Calculated properties

compound & space group & case & observed & method & result \\
\hline
GaB2As2Sb & Imm2 & - & - & r2SCAN meta-GGA & length of lattice vector a 3.639 Å; unit cell dimension b 11.20 Å; cell length c 5.260 Å; D_calc 5.621 g/cm^3; mean nearest-neighbour distance 2.180 Å; min. B–1NN distance 2.087 Å \\
ZrHf4Co & P4/mmm & - & - & r2SCAN meta-GGA & length of lattice vector a 3.173 Å; cell length c 11.95 Å; D_calc 11.93 g/cm^3; mean nearest-neighbour distance 2.920 Å; min. Zr–1NN distance 3.173 Å; longest Zr–neighbour distance in the first coordination sphere 3.220 Å \\
ordered Ba0.5Sr0.25Ca0.25Te & P2/m & - & - & r2SCAN meta-GGA & length of lattice vector a 8.333 Å; unit cell dimension b 4.812 Å; cell length c 8.348 Å; D_calc 4.801 g/cm^3; mean nearest-neighbour distance 3.349 Å; interaxial angle β in the conventional cell 109.4 deg \\
C7H5Br2NO2 & P-1 & uniaxially strained by +1% along [010] & C7H5Br2NO2 (P-1): a = 4.259, b = 8.674, c = 12.083 Å (single crystal, 293 K, single-crystal X-ray diffraction, on the paper's own axes) & r2SCAN+D3(BJ) & length of lattice vector a 4.268 Å; unit cell dimension b 8.761 Å; cell length c 11.70 Å; D_calc 2.381 g/cm^3; mean nearest-neighbour distance 1.238 Å; min. Br–1NN distance 1.892 Å \\
C16H11ClO & P1 & uniaxially strained by +2.25% along [010] & C16H11ClO (P1): a = 3.865, b = 6.523, c = 12.17 Å (single crystal, 100 K, single-crystal X-ray diffraction, on the paper's own axes) & r2SCAN+D3(BJ) & length of lattice vector a 3.815 Å; unit cell dimension b 6.576 Å; cell length c 11.99 Å; D_calc 1.465 g/cm^3; mean nearest-neighbour distance 1.168 Å; min. O–1NN distance 1.226 Å \\
Zr2Ti2IrCu & P4/mmm & - & - & r2SCAN meta-GGA & length of lattice vector a 3.112 Å; cell length c 10.70 Å; D_calc 8.556 g/cm^3; mean nearest-neighbour distance 2.775 Å \\
C4H5F3O3 & P-1 & at p = 4.5 GPa & C4H5F3O3 (P-1): a = 5.863, b = 5.987, c = 9.609 Å (single crystal, 100 K, single-crystal X-ray diffraction, on the paper's own axes) & HSE06+D3 & length of lattice vector a 5.673 Å; unit cell dimension b 5.619 Å; cell length c 8.820 Å; D_calc 2.167 g/cm^3; mean nearest-neighbour distance 1.168 Å; min. C–1NN distance 1.081 Å \\
Cs3TlF6 & I4/mmm & - & a = 6.79, c = 9.64 Å (diffraction) & r2SCAN meta-GGA & length of lattice vector a 6.867 Å; cell length c 10.34 Å; D_calc 4.887 g/cm^3; mean nearest-neighbour distance 2.390 Å \\
Mo3Se2S2Te2 & Cm & at p = 1.5 GPa & - & r2SCAN+rVV10 & length of lattice vector a 13.08 Å; unit cell dimension b 3.324 Å; cell length c 10.05 Å; D_calc 6.847 g/cm^3; mean nearest-neighbour distance 2.499 Å; min. S–1NN distance 2.406 Å \\
Ag2HgGeS4 & I-42m & - & Ag2HgGeS4 (orthorhombic): density = 5.629 g/cm³ (X-ray density) & r2SCAN meta-GGA & length of lattice vector a 5.633 Å; cell length c 11.67 Å; D_calc 5.536 g/cm^3; mean nearest-neighbour distance 2.357 Å \\
BaNaAlF6 & P312 & at 1.5 GPa & - & HSE06 hybrid DFT & length of lattice vector a 5.476 Å; cell length c 5.244 Å; D_calc 3.674 g/cm^3; mean nearest-neighbour distance 1.948 Å; average nearest-neighbor distance at the 6-coordinate Na site 2.240 Å \\
Ba2SrTi3O9 & Cm & - & - & r2SCAN meta-GGA & length of lattice vector a 16.92 Å; unit cell dimension b 5.634 Å; cell length c 3.975 Å; D_calc 5.696 g/cm^3; mean nearest-neighbour distance 2.068 Å; interaxial angle β in the conventional cell 90.13 deg \\
CSe2 & Pbcn & - & - & r2SCAN+rVV10 & length of lattice vector a 6.072 Å; unit cell dimension b 7.937 Å; cell length c 7.233 Å; D_calc 3.238 g/cm^3; mean nearest-neighbour distance 1.692 Å; min. NN distance for C 1.692 Å \\
TiAg6Al5 & Cmmm & +1% biaxial strain in the (001) plane & - & r2SCAN meta-GGA & length of lattice vector a 4.103 Å; unit cell dimension b 12.38 Å; cell length c 7.806 Å; D_calc 6.951 g/cm^3; mean nearest-neighbour distance 2.781 Å; min. Al–1NN distance 2.733 Å \\
Ag2ZnSiS4 & I-4 & -4.5% biaxial strain in the (001) plane & unstrained Ag2ZnSiS4 (monoclinic, Pc): density = 4.366 g/cm³ (calculated from X-ray cell) & HSE06 hybrid DFT & length of lattice vector a 5.456 Å; cell length c 10.94 Å; D_calc 4.459 g/cm^3; mean nearest-neighbour distance 2.250 Å; min. Zn–1NN distance 2.341 Å; longest Zn–neighbour distance in the first coordination sphere 2.341 Å \\
SrMgAg2In2 & P-3m1 & +1% (0001) biaxial strain & - & r2SCAN meta-GGA & length of lattice vector a 4.805 Å; cell length c 7.573 Å; D_calc 6.112 g/cm^3; mean nearest-neighbour distance 2.960 Å; min. In–1NN distance 2.786 Å; longest In–neighbour distance in the first coordination sphere 3.536 Å \\
Ti5Mo3C2N2 & C2 & - & - & r2SCAN meta-GGA & length of lattice vector a 5.889 Å; unit cell dimension b 8.690 Å; cell length c 5.954 Å; D_calc 6.313 g/cm^3; mean nearest-neighbour distance 2.060 Å; interaxial angle β in the conventional cell 90.83 deg \\
ordered Ba2CN2BrI0.5Cl0.5 & P1 & - & - & HSE06 hybrid DFT & length of lattice vector a 5.647 Å; unit cell dimension b 8.732 Å; cell length c 9.249 Å; D_calc 4.126 g/cm^3; mean nearest-neighbour distance 2.256 Å \\
Pb5S2SeTe2 & I4mm & +2% biaxial strain in the (110) plane & - & r2SCAN meta-GGA & length of lattice vector a 4.455 Å; cell length c 32.69 Å; D_calc 7.344 g/cm^3; mean nearest-neighbour distance 2.926 Å; min. Te–1NN distance 3.088 Å; longest Te–neighbour distance in the first coordination sphere 3.724 Å \\
Cd5HgS3TeSe2 & Cm & -2.4% biaxial strain in the (001) plane & - & HSE06 hybrid DFT & length of lattice vector a 15.54 Å; unit cell dimension b 4.212 Å; cell length c 10.51 Å; D_calc 5.720 g/cm^3; mean nearest-neighbour distance 2.583 Å; min. Hg–1NN distance 2.562 Å \\
Y2WMoGe2C & Cm & uniaxially strained by -3% along [001] & - & r2SCAN meta-GGA & length of lattice vector a 10.93 Å; unit cell dimension b 3.918 Å; cell length c 6.947 Å; D_calc 8.161 g/cm^3; mean nearest-neighbour distance 2.346 Å; min. Ge–1NN distance 2.583 Å \\
MgMo5Se8 & F-43m & - & - & r2SCAN meta-GGA & length of lattice vector a 10.65 Å; D_calc 6.247 g/cm^3; mean nearest-neighbour distance 2.445 Å \\
PtCu3 & P4/nmm & -1.2% (001) biaxial strain & - & r2SCAN meta-GGA & length of lattice vector a 2.691 Å; cell length c 13.78 Å; D_calc 12.84 g/cm^3; mean nearest-neighbour distance 2.527 Å; min. Pt–1NN distance 2.629 Å; longest Pt–neighbour distance in the first coordination sphere 2.830 Å \\
Co2Pt2Ni7 & C2/m & - & - & DFT (PBEsol) & length of lattice vector a 7.916 Å; unit cell dimension b 3.572 Å; cell length c 9.145 Å; D_calc 12.24 g/cm^3; mean nearest-neighbour distance 2.435 Å; interaxial angle β in the conventional cell 105.4 deg \\